1. Ge2SiN4 (space group Pm): r2SCAN formation energy -0.54 eV/atom
2. F2 H1 P1 (space group P212121, No. 19), at p = 3 GPa: rev-vdW-DF2 mean atomic volume 11.0 A^3/atom
3. ordered Hg0.5Zn0.5S0.5Se0.5 (space group R3m, No. 160), under biaxial strain of +1.5% in the (0001) plane: PBEsol energy difference ΔE with respect to the unstrained lattice 3.103 meV atom⁻¹, mean in-plane stress (negative in compression) 1.552 GPa
4. K2IrF6 (potassium hexafluoroiridate(IV)) (space group P-3m1, No. 164): HSE03 maximum site-projected spin moment 0.792 Bohr magnetons
5. Ag1 P2 Y1 Zn1 (space group P3m1, No. 156): PET-MAD-S 1.6 (machine-learned potential) bulk modulus 85 GPa
6. Heusler Rh2CuSn (space group Fm-3m), +2.4% biaxial strain in the (001) plane: LDA mean atomic volume 14.3 A^3/atom [measured: unstrained Rh2CuSn (Fm-3m): volume = 14.51 Å³/atom (diffraction)]
7. WTe2, sheet, -3% uniaxial strain along a shortest lattice vector: SCAN electron affinity χ 3.46 eV
8. Cd5 Hg1 S3 Te3 (space group P3m1, No. 156): Stillinger-Weber (force field) Voigt–Reuss–Hill shear modulus 24.12 GPa, VRH-averaged elastic modulus E 62.29 GPa, elastic tensor component C11 80.13 GPa, elastic tensor component C12 33.96 GPa, elastic tensor component C13 32.02 GPa, elastic tensor component C33 91.73 GPa
9. Co1 Rh1 (space group R-3m, No. 166): PBE net magnetic moment μ 1.16 μB per atom
10. Cl5 In2 Na3 (space group C2/m, No. 12), constrained to the Na3Ag2Cl5 lattice: PBE0@PBE calculated electronic band gap 3.68 eV
11. ordered Sn1.5Ge0.5C (space group P3m1, No. 156): PET-OMAD-S (machine-learned potential) (remark: without LO-TO splitting) highest phonon wavenumber at q = 0 (without LO–TO splitting) 565 cm^-1
12. NiSi (nickel monosilicide) (space group P63/mmc, No. 194), input structure: wurtzite (B4): PET-OMat-S (machine-learned potential) E − E(P213) 358.7 meV atom⁻¹
13. Hf1 O4 W1 (space group Cmmm, No. 65): PET-OMAD-S (machine-learned potential) lowest zone-center optical phonon frequency (negative if imaginary) -62.37 cm^-1
14. ZrSi (zirconium monosilicide) (space group Fm-3m, No. 225), constrained to the ZrAs lattice: PET-OMat-S (machine-learned potential) Voigt–Reuss–Hill shear modulus 38.87 GPa, VRH-averaged elastic modulus E 102.8 GPa, elastic tensor component C11 228.8 GPa, elastic tensor component C12 29.86 GPa, elastic tensor component C44 18.19 GPa
15. CdI2 (cadmium(II) iodide), freestanding sheet: WC hole eff. mass (directional harmonic avg.) 0.797 m₀
16. ordered Sn0.25Si0.75O2 (space group C2, No. 5): PBE mean atomic volume 14.6 A^3/atom
17. Fe3 Mn1 Ni12 (space group P4/mmm, No. 123): MEAM (force field) (remark: without LO-TO splitting) highest phonon wavenumber at q = 0 (without LO–TO splitting) 307 cm^-1
18. Ge1 O6 Pb1 Sr2 (space group Fm-3m, No. 225): PBEsol mean atomic volume 12.9 A^3/atom
19. Fe2 La1 O6 Y1 (space group P4/mmm, No. 123): PBE density of states N(E) averaged over approximately EF ± 0.2 eV 0.504 states/eV per atom, spin polarization P close to the Fermi level -64.66 %, maximum site-projected spin moment 2.570 Bohr magnetons
20. double perovskite cesium silver indium bromide (space group Fm-3m, No. 225): HSE06+D3(BJ) calculated smallest direct gap 1.344 eV [measured: optical gap = 2.36 eV (powder, diffuse reflectance)]
21. Al4 Cr2 O9 (space group Pbam, No. 55): PBE+U unit-cell parameter a 7.039 Å, lattice constant b 8.153 Å, unit-cell edge length c 5.754 Å
22. SrAl2TiO6 (space group R32): rigid-ion Morse (force field) (remark: without LO-TO splitting) highest phonon wavenumber at q = 0 (without LO–TO splitting) 868 cm^-1
23. La1 Ru3 Si2 (space group P6/mmm, No. 191), uniaxial strain ∥ [0001]: -3%: PBE density of states N(E) averaged over approximately EF ± 0.2 eV 0.801 states/eV per atom, σ (uniaxial, tension positive) -0.849 GPa
24. rhombohedral LaGaO3 (space group R-3c), -1.5% biaxial strain in the (0001) plane: PET-OMAD-S (machine-learned potential) energy difference ΔE with respect to the unstrained lattice 6.281 meV atom⁻¹, mean in-plane stress (negative in compression) -5.553 GPa